| formula | space group | functional | volume [Å³ per atom] | expt. |
|---|---|---|---|---|
| CuAgSn8 | C222 | SOGGA | 23.7 | - |
| K2AgVS4 | #70 | DFT-r2SCAN | 26.3 | volume = 26.18 Å³/atom (diffraction) |
| Mg2CdSe3 | #12 | MACE-MPA-0 (machine-learned potential) | 21.9 | - |
| As3Se4 | C2/m | rVV10 | 24.7 | - |
| Ba2Pt2Au2BiAsSb2 | Pm | DFT-r2SCAN | 25.2 | - |
| K2SnBr4 | #12 | DFT-HSE06 | 36.4 | - |
| Ti6RuFe | #139 | PET-OMat-S (machine-learned potential) | 15.5 | - |
| Zr2Ni2GaSb | #122 | r²SCAN+rVV10 | 17.8 | - |